First-principles data

1. orthorhombic HfAg2BaSe4 (I222), (001)-oriented surface, 12.7 Å film: HSE03 ionisation energy 5.5 eV
2. trigonal MnSeF (P3m1), ultrathin sheet, 1 layer: LDA+U DOS within ~0.2 eV of E_F 0.391 states/eV per atom, degree of spin polarisation around E_F 58.89 %, highest spin magnetic moment among all atomic sites 4.298 μ_B
3. V2Ru, (0001) film, about 13 Å thick ({111} on the underlying cubic axes), with Nb for the outermost V: vdW-DF3-opt2 vacuum work function 3.7 eV
4. orthorhombic Cu5Ni3 (Cmmm): AM05 (remark: doubtful: the average over energy may be far from the value at the Fermi level itself, and can even change the other way) DOS within ~0.4 eV of E_F 1.083 states/eV per atom
5. orthorhombic Ti5Sb (Cmmm), (010)-oriented surface, 13.0 Å film: HSE (remark: doubtful: it includes the strain energy of another functional's geometry) surface energy per unit area 2.3 J/m²
6. cubic CeO2, (311)-oriented surface, 9.8 Å film: r2SCAN+D4 ionisation energy 5.5 eV; vs experimental value: CeO2 (Fm-3m): ionisation energy 8.1 eV (film, (100) face, photoelectron spectroscopy)
7. AgRhSr4, (010)-oriented film, about 14 Å thick (on the ordered crystal's own axes), with Ca for the outermost Sr: r²SCAN vacuum work function 2.8 eV
8. orthorhombic MnSeO4 (Pnma), N at the O position (NO) (2-fold site), 3.12% N: GGA-PBEsol (remark: not the ground state) cell spin magnetic moment 39 μ_B, highest spin magnetic moment among all atomic sites 4.157 μ_B